L10 ZnPt, under 2.5 GPa pressure | DFT (PBEsol) | DOS near EF (about ±0.2 eV) 0.215 states/eV per atom | mean carrier speed at the Fermi energy 11.47 10⁵ m/s | VRH shear modulus G 77.80 GPa | polycrystalline Young's modulus (Hill) 208.5 GPa | elastic stiffness coefficient c11 355.8 GPa | elastic stiffness coefficient c12 123.0 GPa
K4CdP2 (R-3m) | DFT (r2SCAN) | formation energy per atom -0.5 eV atom⁻¹
wurtzite GaN (P6_3mc, no. 186), -1.5% biaxial strain parallel to (0001) | PBEsol on HSE06 bands+SOC | electron mobility averaged over all directions at 300 K 1568 cm2/V·s | μn (∥ strain plane, avg., 300 K) 1572 cm2/V·s | electron mobility μe normal to the strain plane at 300 K 1562 cm2/V·s | μh (300 K, directional average) 72.31 cm2/V·s | in-plane averaged hole mobility μh (strained plane, T = 300 K) 84.21 cm2/V·s | hole mobility perpendicular to the strained plane at 300 K 48.51 cm2/V·s; vs experiment: unstrained GaN (P63mc): hole mobility 0.001 m²/(V s), or 10 cm²/(V s) (298 K, low field); unstrained GaN (wurtzite, P63mc): electron mobility 1000 cm²/(V s)
ordered In0.5Al0.5N (R3m, no. 160), +0.8% biaxial strain parallel to (0001) | HSE06@PBE | calculated bandgap 1.9 eV; vs experiment: In0.5Al0.5N (alloy, wurtzite, P63mc): optical gap 2.56 eV (film, sputtered on sapphire, degenerate n-type 10^20-10^21 cm-3, Burstein-Moss shifted)
B2 RuAl (Pm-3m), +1.6% uniaxial strain along [110] | PW91 | calculated bandgap 0.0 eV; vs experiment: unstrained RuAl (Pm-3m): band gap 0 eV (metallic, no gap)
ZnSrSbF (P4/nmm, no. 129) | DFT (PBEsol) | elastic stiffness coefficient c44 3.45 GPa | νH 0.393
hcp Os, -0.8% biaxial strain parallel to (0001) | optB86b-vdW | resistivity–mean free path product in the basal plane 6.283 10⁻¹⁶ Ω m² | bulk resistivity × MFP, c direction 4.276 10⁻¹⁶ Ω m² | E_strain 5.145 meV atom⁻¹ | average in-plane stress (tensile positive) -7.628 GPa
CaSi2 (I4/mmm) | DFT (PBEsol) | volume 22 Å³ per atom; vs experiment: CaSi2 (P-3m1): volume 22.25 Å³/atom (diffraction)
alpha-Ge | PBE+D3 | DOS near EF (about ±0.4 eV) 0.042 states/eV per atom | VRH shear modulus G 44.66 GPa | polycrystalline Young's modulus (Hill) 106.5 GPa | elastic stiffness coefficient c11 102.7 GPa | elastic stiffness coefficient c12 35.34 GPa | elastic stiffness coefficient c44 53.96 GPa; vs experiment: shear modulus 54.8 GPa, Young's modulus 132 GPa, C11 126 GPa (diamond structure, 298 K), C12 48.3 GPa (single crystal, 298 K, adiabatic), C44 67.1 GPa (single crystal, 298 K)
ordered RbI0.25Br0.75 (Pm-3m, no. 221) | DFT (PBEsol) | K0 13 GPa
chalcopyrite LiGaTe2 (I-42d), at 2 GPa | DFT (r2SCAN) | calculated bandgap 2.0 eV; vs experiment: LiGaTe2 (chalcopyrite, I-42d) at ambient pressure: band gap 2.41 eV (single crystal, 298 K)
Li3Au (Fm-3m), +3% uniaxial strain along [001] | DFT (r2SCAN) (remark: doubtful) | mean lateral strain ε_lat -1.375 %